Computed values

Within LDA, CsPbBr2Cl (P4/mmm, tetragonal) (-2% biaxial strain in the (110) plane) is found to have an a of 5.797 angstrom, a lattice parameter c of 5.400 angstrom, a D_calc of 4.903 g/cm3, a mean nearest-neighbour (NN) spacing of 3.032 angstrom, a d_min(Cs–first shell) of 3.961 angstrom and a longest Cs–neighbour distance in the first coordination sphere of 4.182 angstrom.
Within SevenNet-0 (machine-learned potential), NaAgNb2O6 (R3) (remark: without LO-TO splitting) is found to have a highest phonon wavenumber at q = 0 (without LO–TO splitting) of 858 1/cm.
Within PBE+D3(BJ), SnGeS2Te2 (Pm, monoclinic) (at 1.5 GPa) is found to have a longest S–neighbour distance in the first coordination sphere of 2.591 angstrom and a volumetric change of -5.670 %.
Within GGA-PBE, an ultrathin sheet of Sb2Te3 (+0.8% uniaxial strain along a shortest lattice vector) is found to have a calculated bandgap of 0.63 eV.
MnFeCo3Ni3 (P-4m2) (+1% biaxial strain in the (001) plane) was studied in GGA-PBE, where its calculated bandgap equals 0.00 eV.
Within GGA-PBEsol, Na2MgSe2 (Ibam, orthorhombic) (+1.2% uniaxial strain along [001]) is found to have a longest Se–neighbour distance in the first coordination sphere of 3.352 angstrom and a mean lateral strain ε_lat of -0.236 %.
LiNbO3 (C2/c, monoclinic) was studied in GGA-PBEsol, where its average volume per atom equals 11.9 A^3/atom. Experiment gives LiNbO3 (R3c) a volume of 10.55 Å³/atom (diffraction).
B3AlIn2N6 (P31m) was studied in GGA-PBEsol (remark: without LO-TO splitting), where its highest phonon wavenumber at q = 0 (without LO–TO splitting) equals 1093 1/cm.
AgBiO2 (C2/m, monoclinic) was studied in PBE+D3(BJ) (remark: doubtful: it includes the strain energy of another functional's geometry), where its enthalpy of formation equals -0.75 eV/atom.
PtCu4 (Immm) was studied in SevenNet-l3i5 (machine-learned potential), where its enthalpy of formation equals -0.09 eV/atom.
ZrPtSSe3 (P3m1, trigonal) was studied in PBE+D3(BJ), where its average volume per atom equals 21.8 A^3/atom.
ScGaAl2N4 (P4mm, tetragonal) (-2% uniaxial strain along [100]) was studied in GGA-PBE, where its min. optical phonon freq. at Γ (imag. as negative) equals 148.9 1/cm.
TaSbSe5 (Cmcm) was studied in GGA-PBE, where its density of states within about 0.4 eV of the Fermi energy equals 0.398 states/eV per atom.
Within rev-vdW-DF2, CoGeH3 (Cmcm, orthorhombic) (on the lattice of CoSnH3) is found to have a mean nearest-neighbour (NN) spacing of 1.414 angstrom and an average nearest-neighbor distance at the 3-coordinate Ge site of 2.279 angstrom.
TiTaCo6 (P4/mmm) (+3% biaxial strain in the (100) plane) was studied in GGA-PBE, where its lattice parameter c equals 7.468 angstrom, its D_calc equals 9.889 g/cm3, its mean nearest-neighbour (NN) spacing equals 2.546 angstrom, its d_min(Ti–first shell) equals 2.541 angstrom, its longest Ti–neighbour distance in the first coordination sphere equals 2.625 angstrom and its ε_zz (z normal to the (100) plane) equals -3.596 %.
AgCoO2 (R-3m, rhombohedral) (on the lattice of NaCoO2) was studied in LDA, where its C33 equals 370.5 GPa, its C44 equals 8.79 GPa and its Voigt-Reuss-Hill Poisson ratio ν_VRH equals 0.457.
InGaAl2O6 (R3, rhombohedral) was studied in r²SCAN, where its harmonic average of the effective mass of holes over crystal directions equals 1.862 mₑ.
Within PBE+D3(BJ), CaB2I8 (P-3m1, trigonal) is found to have a m_e* of 0.38 mₑ.
Within GGA-PBE, NiAuCu2Sn4 (P3m1, trigonal) is found to have a min. optical phonon freq. at Γ (imag. as negative) of 61.04 1/cm.
Within PET-OMat-S (machine-learned potential), Ti4ZnSiC2 (P-6m2, hexagonal) (remark: without LO-TO splitting) is found to have a highest phonon wavenumber at q = 0 (without LO–TO splitting) of 633 1/cm.
Cd2BiNTe6 (P31m, trigonal) was studied in GGA-PBE, where its average volume per atom equals 28.6 A^3/atom.
AlW3Mo4 (P2, monoclinic) (+1.2% shear strain between [010] and [100]) was studied in GGA-PBEsol, where its calculated bandgap equals 0.00 eV.
NiCuAl (F-43m) (on the lattice of PtCuAl) was studied in LDA, where its density of states within about 0.2 eV of the Fermi energy equals 0.593 states/eV per atom, its avg. Fermi velocity v_F equals 6.630 10⁵ m/s and its largest atomic spin magnetic moment equals 0.000 μ_B.
Within GGA-PBE, MnSe (P63mc) (remark: not the ground state) is found to have a C44 of 11.98 GPa, a largest atomic spin magnetic moment of 4.391 μ_B, a Voigt-Reuss-Hill Poisson ratio ν_VRH of 0.381, an isotropic aggregate V_P of 4.002 km s⁻¹, a shear sound speed (polycrystalline) of 1.756 km s⁻¹ and an elastic-constant Debye temperature T_D of 198.7 K. Experimentally, MnSe (cubic, Fm-3m) has a Debye temperature of 360 K.
An ultrathin sheet of CrMoO6 (-0.5% biaxial strain in its plane) was studied in GGA-PBEsol (remark: doubtful), where its conduction band minimum below the vacuum level equals 7.40 eV.
Ge3SiO8 (C2/m) was studied in GGA-PBE, where its calculated bandgap equals 1.90 eV.
Within GGA-PBEsol, a sheet of Sn3MgO4 (-0.75% biaxial strain in its plane) is found to have a mean nearest-neighbour (NN) spacing of 2.084 angstrom, a vertical height h between the lowest and highest atoms of 2.389 angstrom and a longest Sn–neighbour distance in the first coordination sphere of 2.236 angstrom.
Ag4CrF7 (F-43m, cubic) was studied in PBE+U, where its largest atomic spin magnetic moment equals 2.920 μ_B.
Within optB88-vdW, In3Na5O4 (I4/mmm) is found to have an enthalpy of formation of -1.17 eV/atom.
Within LDA, Tl3Ge (P63/mmc, hexagonal) is found to have a D_calc of 11.40 g/cm3, a mean nearest-neighbour (NN) spacing of 3.219 angstrom, an a of 6.599 angstrom, a lattice parameter c of 5.300 angstrom and an average nearest-neighbor distance at the 12-coordinate Ge site of 3.267 angstrom.
Within GGA-PBEsol, a sheet of NbSeTe is found to have an a of 3.458 angstrom, a b-axis length of 6.114 angstrom, a mean nearest-neighbour (NN) spacing of 2.638 angstrom, a vertical height h between the lowest and highest atoms of 3.883 angstrom, a d_min(Nb–first shell) of 2.564 angstrom and a longest Nb–neighbour distance in the first coordination sphere of 2.808 angstrom.
Within GGA-PBE, NaBaSnBiO6 (F-43m, cubic) is found to have an average volume per atom of 14.7 A^3/atom.